First-principles data

Within PET-OMat-S (machine-learned potential), UPt4Ag [F-43m] is found to have a cell volume per atom of 17.9 Å³ per atom.

Within PET-MAD-S 1.6 (machine-learned potential), Mg6SnSiNF [#216] (uniaxially strained by -0.8% along [111]) is found to have a cell volume per atom of 16.2 Å³ per atom.

YSiGe [#194] was studied in r²SCAN, where its cell volume per atom equals 20.4 Å³ per atom.

Within GGA-PBEsol, Al4Nb3C6 [#166] is found to have a cell volume per atom of 11.1 Å³ per atom.

Within optB88-vdW, α-Ti [P63/mmc] is found to have a cell volume per atom of 17.1 Å³ per atom. Experiment gives Ti (P63/mmc) a volume of 17.64 Å³/atom (diffraction).

Within GGA-PBEsol, Ca2PbBiO6 [#146] ((10-10) in-plane biaxial strain of -1.5%) is found to have a cell volume per atom of 14.3 Å³ per atom.

Cd2HgMg2S4Se [#5] (C2 site ordering, fraction of unlike pairs = 50%) was studied in GGA-PBEsol, where its cell volume per atom equals 19.7 Å³ per atom.

Within GGA-PBEsol, Mg2PdAl [#123] (uniaxially strained by -3.6% along [100]) is found to have a cell volume per atom of 16.6 Å³ per atom.

Ta5AlC2 [#187] was studied in r²SCAN, where its cell volume per atom equals 14.7 Å³ per atom.

Sc4AlSiNO8 [P21/c] was studied in HSE, where its cell volume per atom equals 11.5 Å³ per atom.

Within HSE, Ga3Al5P7As [R3m] is found to have a cell volume per atom of 20.7 Å³ per atom.

Within r²SCAN, LiY2Cu2 [#127] is found to have a cell volume per atom of 21.3 Å³ per atom.